Simulation summary

| compound | symmetry | system | method | remark | computed band gap [eV] | experiment |
|---|---|---|---|---|---|---|
| CdHgSSe | R3m | - | HSE06 hybrid DFT | - | 0.80 | - |
| CrN₅Zr₄ | I4/m | - | r2SCAN meta-GGA | - | 0.00 | - |
| MoSn₂ | P6₂22 | - | HSE06@PBE | doubtful: the step to a band edge, which was taken from another method's bands, may not hold here | 0.66 | - |
| BaNbO₆SrTi | P4mm | - | rSCAN | - | 0.00 | - |
| CuAu-type Ga₀.₅In₀.₅As | - | (001)-plane biaxial strain: -1% | DFT (PBEsol) | - | 0.00 | unstrained Ga0.5In0.5As (alloy, F-43m): band gap = 0.81 eV |
| Al2O3 | C2/m | on the lattice of Ga2O3 | HSE06@PBE | - | 5.16 | unstrained Al2O3 (θ, C2/m): band gap = 7.4 eV |
| ordered Hf₀.₅Ti₀.₅SSe | - | sheet | DFT (PBEsol) | - | 0.00 | - |
| SSeSn | - | sheet, both in-plane lattice constants changed by +1.2% | SCAN | - | 1.36 | - |
| luzonite-type In3GaAs4 | P-43m | +3% biaxial strain in the (001) plane, other dimensions held | DFT (PBEsol) | - | 0.00 | unstrained In0.75Ga0.25As (alloy, F-43m): band gap = 0.57 eV (12 K, band-to-band photoluminescence peak) |
| double perovskite AgAsCl₆Cs₂ | Fm3̄m | - | HSE06 hybrid DFT | - | 2.23 | - |
| ZrNBr | Pmmn | - | GW (G0W0 from PBE) | - | 2.88 | - |
| AsCaCdI | Pmm2 | keeping the CaMgAsI lattice | DFT (PBE) | - | 1.04 | - |
| CrTiCN | Cm | +3.6% uniaxial strain along [010], other dimensions held | revPBE | - | 0.00 | - |
| Na₂O | Pn3̄m | - | rSCAN | - | 0.96 | - |
| Ta2VTiSi4 | Pmm2 | - | WC | - | 0.00 | - |
| Bi2MnAlO6 | P4/mmm | at 8 GPa | HSE06 hybrid DFT | - | 0.00 | - |
| hexagonal BN | - | (0001)-plane biaxial strain: -0.5% | HSE06@PBE | - | 4.82 | unstrained BN (hexagonal, P63/mmc): band gap = 6.4 eV (approximate) |
| AsB₆N₅ | P6̄2m | - | DFT-LDA | - | 0.67 | - |
| YSc4InN6 | Amm2 | -2.4% biaxial strain in the (001) plane | DFT (PBEsol) | - | 0.97 | - |
| ordered MoS₁.₅Se₀.₅ | - | sheet | PBE0@PBE | - | 2.89 | - |
| AsHTe₃ | R3̄ | - | PBE+D4 | - | 0.00 | - |
| PbSiCSn | P3m1 | - | LAK | - | 0.00 | - |
| ordered Sn₀.₅Ge₀.₅O₂ | Cmmm | ε_[001] = +1%, uniaxial | GLLB-SC | - | 2.36 | - |
| ordered InSe₀.₂₅S₀.₇₅ | Pm | - | PBEsol+D3(BJ) | - | 0.66 | - |